Calculated properties

ordered Ge0.5Si0.5O2 [P21], -1.2% biaxial strain in the (100) plane; PET-OMat-S (machine-learned potential); volume 15.1 A^3/atom
NaCl-type rubidium iodide; DFT-PBEsol; volume 46.9 A^3/atom; vs observed: volume = 49.47 Å³/atom (diffraction)
Zn3Cd2SeTe4 [R3m], -2.4% uniaxial strain along [1-100]; DFT-PBEsol; volume 28.9 A^3/atom
Ni4Pd8PtCo3 [R3m]; EAM (force field); volume 13.4 A^3/atom
Sc2H3P3O9 [P63/m], -1.5% biaxial strain in the (0001) plane; DFT-r2SCAN; volume 13.5 A^3/atom; vs observed: unstrained Sc2H3P3O9 (P63/m): volume = 13.52 Å³/atom (293 K, diffraction)
A15 Nb3Pb [Pm-3n]; DFT-PBEsol; volume 18.6 A^3/atom; vs observed: volume = 18.96 Å³/atom (diffraction)
Mg [Im-3m]; DFT-PBEsol; volume 22.4 A^3/atom; vs observed: Mg (P63/mmc): volume = 23.79 Å³/atom (diffraction)
ordered Sn0.1Ge0.1Si0.8 [R3m], +1.5% biaxial strain in the (0001) plane; PET-OMAD-S (machine-learned potential); volume 22.0 A^3/atom
TaW2 [Fmmm], +1.5% uniaxial strain along [010]; DFT-PBE; volume 16.8 A^3/atom
ordered Hf0.25Zr0.75O2 [P-4m2], -1.6% uniaxial strain along [001]; DFT-PBE; volume 11.3 A^3/atom
Pt2NBr [P-4m2]; PET-OMAD-S (machine-learned potential); volume 16.2 A^3/atom
AgAsO2 [C2]; PW91; volume 17.5 A^3/atom